{"compound": "LiNaSO", "space_group": "No. 156", "system": "at 5 GPa", "method": "PBEsol+D3", "volume per atom [Å^3/atom]": 14.0}
{"compound": "Zn2HgS2Se", "space_group": "No. 156", "method": "Stillinger-Weber (force field)", "volume per atom [Å^3/atom]": 22.3}
{"compound": "ordered Ge0.25Si0.75", "space_group": "No. 42", "method": "PBEsol", "volume per atom [Å^3/atom]": 21.8}
{"compound": "LiPtSi", "space_group": "No. 216", "system": "+3% biaxial strain in the (001) plane", "method": "PBEsol", "volume per atom [Å^3/atom]": 15.5}
{"compound": "4H-SiC", "space_group": "P63mc", "system": "+3% biaxial strain in the (0001) plane", "method": "PET-OMAD-S+D3(BJ) (machine-learned potential)", "volume per atom [Å^3/atom]": 10.7, "expt.": "unstrained SiC (R3m): volume 10.33 Å³/atom (diffraction)"}
{"compound": "SnInAu2Sb2", "space_group": "No. 160", "system": "+0.75% uniaxial strain along [0001]", "method": "PBE", "volume per atom [Å^3/atom]": 26.3}
{"compound": "Ta6PtAl", "space_group": "P-4m2", "method": "PBEsol", "volume per atom [Å^3/atom]": 17.0}
{"compound": "Ni6Mg4SbO12", "space_group": "No. 1", "method": "PBE+U", "volume per atom [Å^3/atom]": 15.9}
{"compound": "TiSiO4", "space_group": "No. 5", "system": "+1% biaxial strain in the (001) plane", "method": "rigid-ion Morse (force field)", "volume per atom [Å^3/atom]": 20.3}
{"compound": "antiperovskite SnCa3O", "space_group": "No. 221", "method": "PBEsol", "volume per atom [Å^3/atom]": 21.7, "expt.": "volume 22.59 Å³/atom (diffraction)"}
{"compound": "AlIn2Cu3O6", "space_group": "No. 12", "system": "+2% uniaxial strain along [100]", "method": "PBEsol", "volume per atom [Å^3/atom]": 12.5}
{"compound": "ZnHgSSe", "space_group": "No. 156", "method": "MACE-MPA-0 (machine-learned potential)", "volume per atom [Å^3/atom]": 25.3}
{"compound": "W2CdMgO6", "space_group": "No. 31", "system": "-1.2% biaxial strain in the (010) plane", "method": "PBEsol", "volume per atom [Å^3/atom]": 10.7}
{"compound": "In2Ga2As3Bi", "space_group": "No. 156", "method": "PET-OMat-S (machine-learned potential)", "volume per atom [Å^3/atom]": 29.0}
{"compound": "ordered Cd0.5Hg0.5Te", "space_group": "No. 115", "method": "PBEsol", "volume per atom [Å^3/atom]": 34.4}
{"compound": "Hf5C2N3", "space_group": "No. 139", "system": "+2.4% uniaxial strain along [001]", "method": "PBEsol", "volume per atom [Å^3/atom]": 11.9}
{"compound": "HfSSe", "space_group": "R3m", "method": "PBE+D3(BJ)", "volume per atom [Å^3/atom]": 22.7}
{"compound": "PdTiZr2Si4", "space_group": "No. 6", "method": "PET-OMAD-S (machine-learned potential)", "volume per atom [Å^3/atom]": 16.0}
{"compound": "AlTiC2", "space_group": "No. 123", "method": "PBE", "volume per atom [Å^3/atom]": 10.0}
{"compound": "Ga2B2N3As", "space_group": "No. 25", "system": "at 4 GPa", "method": "LDA", "volume per atom [Å^3/atom]": 12.3}
{"compound": "ordered W0.75Mo0.25O3", "space_group": "No. 75", "system": "-1% biaxial strain in the (001) plane", "method": "r²SCAN+rVV10", "volume per atom [Å^3/atom]": 13.1}
{"compound": "WSiC2", "space_group": "No. 156", "system": "+2.4% biaxial strain in the (10-10) plane", "method": "PBE", "volume per atom [Å^3/atom]": 12.1}
{"compound": "fluorite-type CoSi2", "system": "+1.5% biaxial strain in the (001) plane", "method": "GFN1-xTB (tight binding)", "volume per atom [Å^3/atom]": 13.8, "expt.": "unstrained CoSi2 (Fm-3m): volume 12.87 Å³/atom (diffraction)"}
{"compound": "ZrAl2SrO6", "space_group": "No. 123", "method": "rigid-ion Morse (force field)", "volume per atom [Å^3/atom]": 10.2}
{"compound": "Ni", "space_group": "No. 139", "method": "EAM (force field)", "volume per atom [Å^3/atom]": 11.2, "expt.": "Ni (Fm-3m): volume 10.94 Å³/atom (diffraction)"}
{"compound": "Ti2WTa4C7", "space_group": "No. 8", "method": "r²SCAN", "volume per atom [Å^3/atom]": 10.8}
{"compound": "AlMgLiF6", "space_group": "No. 149", "method": "PBE", "volume per atom [Å^3/atom]": 10.3}
{"compound": "Cu2Sb-type Fe2As", "system": "+0.75% biaxial strain in the (001) plane", "method": "PET-OMat-S (machine-learned potential)", "volume per atom [Å^3/atom]": 13.5, "expt.": "unstrained Fe2As (P4/nmm): volume 13.10 Å³/atom (diffraction)"}
{"compound": "AlYScN3", "space_group": "No. 156", "method": "LDA", "volume per atom [Å^3/atom]": 11.0}
{"compound": "VC", "space_group": "No. 194", "system": "started as wurtzite", "method": "PET-MAD-S 1.6 (machine-learned potential)", "volume per atom [Å^3/atom]": 10.5, "expt.": "VC (Fm-3m): volume 9.14 Å³/atom (diffraction)"}
{"compound": "InGaNAs", "space_group": "No. 160", "method": "rVV10", "volume per atom [Å^3/atom]": 19.3}
{"compound": "OsCa2H6", "space_group": "No. 225", "system": "-1% biaxial strain in the (110) plane", "method": "PBEsol", "volume per atom [Å^3/atom]": 10.0}